formula & symmetry & case & experiment & theory & cell volume per atom [A^3/atom] \\
\hline
WVHf & #129 & - & - & AM05 & 16.4 \\
Pd3Au & I4/mmm & - & - & HSE06 & 15.6 \\
BeHg3S2Se2 & Fmm2 & +2% biaxial strain in the (001) plane & - & r2SCAN & 24.3 \\
FeRuSrGe₂ & #22 & - & - & BEEF-vdW & 19.1 \\
Ti2W & I4/mmm & +3% biaxial strain in the (001) plane & - & HSE06 & 16.8 \\
AlNiSc₂ & #25 & - & - & optB86b-vdW & 17.5 \\
AuPtW & #129 & - & - & MACE-MPA-0 (machine-learned potential) & 16.5 \\
Pd2AgZn6 & P-62m & - & - & rev-vdW-DF2 & 14.9 \\
Nb₂Hf₂CN₃ & #164 & - & - & HSE06 & 11.2 \\
Al₂Ga₂As₃Sb & #35 & - & - & r2SCAN & 24.3 \\
AlAgPdHf & #216 & - & - & PET-OMat-S (machine-learned potential) & 17.2 \\
zincblende PbSe & - & - & PbSe (Fm-3m): volume = 28.45 Å³/atom (120 K, diffraction) & HSE06 & 40.3 \\
Mg2Zn2S3Se & Pm & +1.6% uniaxial strain along [010] & - & r2SCAN & 22.1 \\
MnInP & #129 & - & - & r2SCAN & 16.0 \\
Ga3AlAsSb3 & Pmm2 & - & - & TPSS & 27.8 \\
ZrTe & P-6m2 & +0.8% biaxial strain in the (10-10) plane & unstrained ZrTe (P-6m2): volume = 23.68 Å³/atom (diffraction) & LDA & 23.3 \\
Ru3Al5 & I4mm & - & - & PET-OMAD-S (machine-learned potential) & 14.0 \\
Li2CdSiSe2Te2 & C2 & - & - & HSE06 & 27.0 \\
ordered Mg₀.₂₅Cd₀.₇₅S & #12 & - & - & LC-ωPBE & 19.0 \\
In₂Cu₂Co₂TiZr & #115 & - & - & PBEsol & 14.7 \\
NdCsO₂ & #166 & 4 GPa & NdCsO2 (P63/mmc) at ambient pressure: volume = 20.03 Å³/atom (diffraction) & vdW-DF2 & 20.4 \\
AlGaAsSb & #156 & -1.2% isotropic strain within the (0001) plane & - & PET-OMat-S (machine-learned potential) & 26.2 \\
Al₆VMo & #123 & - & - & PET-MAD-S 1.6 (machine-learned potential) & 14.6 \\
MoN₂ & #194 & - & - & optB86b-vdW & 9.4 \\